Simulation summary

[vdW-DF-cx] B20 CoGe: theoretical VBM–CBM gap = 0.00 eV [experiment: band gap 0 eV (metallic, no gap)]
[DFT (r2SCAN)] InAl2Sb3 (space group P3m1), (11-20) facet, 4.4 Å thick film: average nearest-neighbour interatomic distance = 2.654 Å, slab thickness d between the centres of the outermost atoms = 3.086 Å, minimum atomic pair distance r_min = 2.618 Å
[PET-OMAD-S (machine-learned potential)] CdZn4Te5 (space group R3m): V/N = 29.2 Å³ per atom
[DFT (PBE)] GeTe (space group Pnma): formation enthalpy = -0.08 eV/atom [experiment: GeTe (R3m): formation enthalpy -7.8 kcal/mol (298 K)]
[EAM (force field)] Ru (space group Fm-3m), neutral Ru interstitial, 27-atom cell, from the pure elements: formation enthalpy = 4.29 eV
[WC] LaYO3, film with its surfaces parallel to the (010) planes, film thickness ~8 Å, plane indexed on the ordered lattice, Lu replacing the outermost La atoms: theoretical VBM–CBM gap = 2.92 eV
[DFT (PBE)] K4I3Cl (space group Pm-3m), neutral K interstitial, 32-atom cell, from the pure elements (remark: doubtful): formation enthalpy = 1.25 eV
[DFT (r2SCAN)] TiW3C2N2 (space group P3m1): N(E) within ~0.4 eV of E_F = 0.302 states/eV per atom
[DFT (LDA)] CdGeI4 (space group Pm) (remark: doubtful: it includes the strain energy of another functional's geometry): formation enthalpy = -0.77 eV/atom
[DFT (PBEsol)] LuF3 (space group P-3m1): a-axis lattice constant = 3.808 Å, c-axis lattice parameter = 4.204 Å, density ρ = 7.298 g/cm^3, average nearest-neighbour interatomic distance = 2.174 Å, minimum atomic pair distance r_min = 2.102 Å [experiment: LuF3 (orthorhombic, Pnma): density 8.3 g/cm³ (298 K)]
[DFT (PBE)] Nb2CN (space group P3m1), (11-20) facet, 6.5 Å thick film (remark: doubtful: it includes the strain energy of another functional's geometry): surface formation energy = 1.47 J m⁻²
[DFT (PBE)] Bi2InSbTe6, free-standing 2D crystal (remark: doubtful): E_vac − E_VBM = 5.03 eV
[DFT (PBEsol)] Mg2GeO2Se2 (space group Cm): mean Ge–neighbor distance (2 nearest neighbors) = 1.803 Å
[PET-OMat-S (machine-learned potential)] Rb2MnS2 (space group Ibam), neutral H in an interstitial position (H_i), 30-atom supercell, referenced to the pure elements (remark: not the ground state): formation enthalpy = 0.85 eV
[DFT (PBE)] PdNiGe2 (space group P21/m), (010) surface, 7.0 Å film (remark: doubtful: it includes the strain energy of another functional's geometry): surface formation energy = 1.32 J m⁻²
[DFT (PBEsol)] Heusler ZrCu2Al (space group Fm-3m): N(E) within ~0.2 eV of E_F = 0.310 states/eV per atom, mean magnitude of the group velocity on the Fermi surface = 7.214 10⁵ m/s
[DFT (PBEsol)] In3Ga2As4Sb (space group Imm2), (100) facet, 6.4 Å thick film (remark: doubtful: the gap is so narrow that the bands may be crossed or inverted): theoretical VBM–CBM gap = 0.08 eV
[DFT (PBEsol)] antifluorite Li2Te, (111) facet, 14.9 Å thick film: E_vac − E_VBM = 4.48 eV
[CHGNet 0.3.0 (machine-learned potential)] Cs2AgGaF6 (space group Fm-3m), (110) facet, 12.7 Å thick film: surface formation energy = 0.23 J m⁻²
[DFT (PBE)] Au3Bi (space group Pmmn), (100) surface, 11.6 Å film: vacuum work function = 4.62 eV
[DFT (LDA)] TaNbW2Se8 (space group Pmm2), neutral Nb-on-W antisite (site 2 of 2), 24-atom cell (remark: doubtful): N(E) within ~0.4 eV of E_F = 0.521 states/eV per atom
[DFT (PBE)] Pb3SnSeTe3 (space group P4/mmm), (110) facet, 16.1 Å thick film: conduction band minimum below the vacuum level = 4.00 eV
[DFT (PBE)] Be2GaTi3 (space group P-3m1): N(E) within ~0.4 eV of E_F = 0.693 states/eV per atom
[DFT (r2SCAN)] Hf3N4 (space group I-43d), neutral Hf vacancy, 28-atom cell: average outward displacement of the defect's nearest neighbors = 0.360 Å, displacement d_max of the most displaced host atom = 0.561 Å